DFT results

Ruddlesden-Popper Sr2SnO4 in I4/mmm, #139, -1% biaxial strain parallel to (100) by PET-OMAD-S (machine-learned potential) -> volume per atom 14.5 Å³ per atom
SnSi2 in Imma by PBE+SOC (remark: doubtful) -> density of states within about 0.2 eV of the Fermi energy 0.100 states/eV per atom
InGaAs2 in P3m1, #156 by PET-OMAD-S (machine-learned potential) -> polycrystalline shear modulus in the Voigt-Reuss-Hill approximation 29.33 GPa, Young's modulus (Voigt–Reuss–Hill average) 75.37 GPa, elastic stiffness constant C11 98.34 GPa, elastic stiffness constant C12 43.13 GPa, elastic stiffness constant C13 30.48 GPa, elastic stiffness constant C33 120.6 GPa
HfZrS4, 2D slab, in-plane strain: +3%, biaxial by PBE -> ionization energy 6.82 eV
BaAl2HfO6 in P21/m, #11 by PBEsol -> ΔEf -2.95 eV per atom
Ge5Si9 in R3m, #160, +0.75% [0001] uniaxial strain by PBE -> effective mass of electrons 0.27 m_0
CsRu2O6 in Fd-3m by PBE (remark: doubtful: it includes the strain energy of another functional's geometry) -> ΔEf -1.08 eV per atom
AlN in F-43m, #216 by PBEsol -> B0 202 GPa [expt.: AlN (P63mc): bulk modulus = 201 GPa (ceramic, hot pressed, 1% porosity)]
Nb2CN in P3m1, #156 by PET-OMAD-S (machine-learned potential) (remark: doubtful: it relaxed to a cell whose proportions differ from the given one's by over 8%) -> volume per atom 13.4 Å³ per atom
SnSiO4 in I41md, #109 by r2SCAN+rVV10 (remark: doubtful: it includes the strain energy of another functional's geometry) -> ΔEf -2.35 eV per atom
Al2BP3 in C2221, C2 order by PET-OMAD-S (machine-learned potential) -> ΔEf -0.39 eV per atom
InGa3AlAs5 in R3m, #160 by PET-OMat-S (machine-learned potential) -> ΔEf -0.32 eV per atom
CrSBr, sheet, -2.4% uniaxial strain in its plane, at right angles to a shortest lattice vector by r2SCAN -> resulting in-plane strain in the transverse direction 0.291 %
Pd2AuBi in Fm-3m, #225 by PBE -> lowest optical phonon frequency at Γ (imaginary shown as negative) 97.82 cm-1
cubic BaZrO3, +2% biaxial strain parallel to (110), zero out-of-plane strain by PBE -> energy difference ΔE with respect to the unstrained lattice 12.84 meV atom⁻¹, mean in-plane normal stress in the tension-positive convention 6.427 GPa
α-cristobalite-like CO2 in P41212, -2.4% biaxial strain in the (001) plane by PBEsol+D3 -> effective mass of electrons 1.02 m_0
KBaI3 in P4/mbm by PBE -> volume per atom 55.6 Å³ per atom
WSSe, 2D slab by PBEsol -> calculated minimum direct band gap 1.839 eV
SnTiS2Se2, 2D slab by r2SCAN -> density of states within about 0.2 eV of the Fermi energy 0.187 states/eV per atom
BaSb2 in Pa-3, #205 by PBEsol -> density of states within about 0.4 eV of the Fermi energy 1.229 states/eV per atom, ΔE (vs. P21/m phase) 557.7 meV atom⁻¹
CuAu-ordered InGaSb2 by r2SCAN+D4 (remark: without LO-TO splitting) -> maximum zone-center phonon frequency (no LO-TO splitting) 206 cm-1
PbZrO3 in Amm2, #38, uniaxially strained by +1.5% along [010], zero transverse strain by GLLB-SC -> calculated minimum direct band gap 5.038 eV
TiVO4 in Cmmm by BLYP -> volume per atom 10.7 Å³ per atom
Ba2PbSn3O9 in P4/mmm, #123, +3% [100] uniaxial strain by r2SCAN -> calculated minimum direct band gap 2.204 eV
Ba3NAs in Pm-3m, +1% uniaxial strain along [111] by PBEsol -> calculated electronic band gap 0.00 eV
SrCaZr2O6 in I-42m, #121 by PBEsol -> directionally averaged hole effective mass (harmonic mean) 0.959 m_0
Al7P4As3 in R3m, #160 by PBE -> volume per atom 22.0 Å³ per atom
TiSiO4 in Cmmm, #65, -1% biaxial strain parallel to (001) by PBE -> cell length a 6.233 Å, unit-cell parameter b 6.297 Å, cell parameter along the c axis 2.822 Å, mass density 4.197 g/cm3, average nearest-neighbor distance ⟨dNN⟩ 1.831 Å, smallest first-neighbour distance of oxygen 1.805 Å
W2CrMoO12 in Imm2, at 16 GPa by PBEsol -> volume per atom 12.4 Å³ per atom
TaSbO5 in Pmma, #51 by LDA -> calculated electronic band gap 0.25 eV
ZnI2 in P42/nmc, #137 by HSE06 -> calculated minimum direct band gap 3.472 eV [expt.: ZnI2 (I41/acd): band gap = 4.75 eV]
rock-salt LaTe by PET-OMat-S (machine-learned potential) -> volume per atom 34.1 Å³ per atom [expt.: volume = 32.91 Å³/atom (diffraction)]